tetragonal RbICl4 (I4/mcm) | hybrid DFT (HSE06) | calculated band gap 3.33 eV
trigonal AsF3 (P31c) | r2SCAN+D4 | ρ_calc 3.10 g/cm³ | energy relative to the most stable decomposition products 20 meV/atom
Na2TiTaO5F (Pc) | DFT (r2SCAN) | ρ_calc 5.43 g/cm³ | energy relative to the most stable decomposition products 18 meV/atom | E_coh per atom 6.01 eV atom⁻¹
monoclinic LiAc2TaO6 (P21/c) | DFT (r2SCAN) | ρ_calc 9.10 g/cm³ | energy relative to the most stable decomposition products -28 meV/atom | E_coh per atom 6.75 eV atom⁻¹
ScTaIr2 (I4/mmm) | DFT (PBE) | net magnetic moment μ 0.00 μB/atom
rhombohedral CsSnCl3 (R3m) | r2SCAN+rVV10 | ρ_calc 3.50 g/cm³ | energy relative to the most stable decomposition products 27 meV/atom | E_coh per atom 3.33 eV atom⁻¹ [measured: CsSnCl3 (monoclinic, P21/c): density 3.45 g/cm³ (single crystal, directly measured density)]
Rh3TlPb2 (P6/mmm) | DFT (r2SCAN) | ρ_calc 12.30 g/cm³ | energy relative to the most stable decomposition products -29 meV/atom | E_coh per atom 4.13 eV atom⁻¹ | density of states at the Fermi energy 0.51 per eV per atom
orthorhombic CsSb (P212121) | r2SCAN+D3 | volume per atom 46.7 Å³ per atom [measured: volume 46.16 Å³/atom (diffraction)]
monoclinic Cs2PaF7 (C2/c) | DFT (r2SCAN) | ρ_calc 5.67 g/cm³ | energy relative to the most stable decomposition products -39 meV/atom | E_coh per atom 5.16 eV atom⁻¹
cubic ordered Ba0.5Sr0.5MnO3 (Fm-3m) | r2SCAN+U | E_form -2.44 eV atom⁻¹
orthorhombic BaAgO2Cl (Cmcm) | r2SCAN+rVV10 | calculated band gap 1.49 eV
tetragonal Mg3ReN4 (I-42m) | DFT (r2SCAN) | ρ_calc 5.03 g/cm³